## Al$_5$As$_4$P (space group R$\bar{3}$m)
r²SCAN results
volume: 17.7 Å³/atom

## BiFeTe (space group P2$_1$/c)
HSE06 results
calculated smallest direct gap: 0.937 eV

## Se$_2$Ti (space group P6$_3$mc), at 4 GPa
GFN1-xTB (tight binding) results
volume: 18.5 Å³/atom
experiment: Se2Ti (P-3m1) at ambient pressure: volume 21.80 Å³/atom (diffraction)

## Sr (space group Im-3m), -1.5% biaxial strain in the (111) plane
r²SCAN results
volume: 54.2 Å³/atom
experiment: unstrained Sr (Fm-3m): volume 56.32 Å³/atom (diffraction)

## Co$_8$Ta$_2$TiW (space group P$\bar{4}$m2)
LAK results
density of states within about 0.4 eV of the Fermi level: 0.965 states/eV per atom
spin polarisation near the Fermi level: -14.06 %
largest spin moment on one atom: 1.818 μB

## zinc-blende SiGe (space group F-43m), +1% uniaxial strain along [001]
GFN1-xTB (tight binding) results
hole mass (harmonic mean over directions): 0.206 m_e
energy relative to the unstrained cell: 0.571 meV/atom
uniaxial stress, positive in tension: 0.802 GPa

## S$_4$SnW (space group Cm)
HSE06 results
density of states within about 0.2 eV of the Fermi level: 0.207 states/eV per atom

## Ca$_3$NiO$_6$Ti (space group R$\bar{3}$c)
r²SCAN results
density: 4.080 g/cm³
mean distance to the nearest neighbour: 2.073 Å
lattice constant a: 9.276 Å
lattice constant c: 10.58 Å
mean distance from the Ti site to its 6 nearest neighbours: 1.956 Å